DFT results

* K₄SiGeAs₄ [I222]: r²SCAN+D3(BJ) theoretical energy band gap 1.12 eV
* HfCl₂Br₂ [P2/c]: r²SCAN+rVV10 theoretical energy band gap 3.68 eV
* Cs₂RbTlPd₂S₄ [Cm], +2.25% shear deformation between [001] and [010]: HSE06 theoretical energy band gap 2.20 eV
* ZrVAs [Fmmm]: HSE06 theoretical energy band gap 0.00 eV
* Sr₃CaS₄ [Cmmm]: RS-DDH theoretical energy band gap 4.00 eV
* TaW3N4 [Cmm2]: HSE06 theoretical energy band gap 0.00 eV
* ScAlGa [I4/mmm]: HSE06 theoretical energy band gap 0.00 eV
* SnSiO₄ [C222₁]: r²SCAN50+SOC theoretical energy band gap 8.39 eV
* GaAl2N3 [P3m1], +2% biaxial strain in the (0001) plane: MS-PBEl theoretical energy band gap 2.97 eV [experimental value: GaAl2N3 (alloy, P63mc): band gap = 4.87 eV (film, optical transmittance and reflectance)]
* BeZnTe2 [P3m1], -0.75% biaxial strain in the (0001) plane: vdW-DF3-opt1 theoretical energy band gap 1.58 eV
* ilmenite-type calcium metastannate: HSE06 theoretical energy band gap 4.81 eV [experimental value: band gap = 4.4 eV (powder, optical absorption)]
* MnCuZn₆ [P4/mmm], -2% (001) biaxial strain: HSE06 theoretical energy band gap 0.00 eV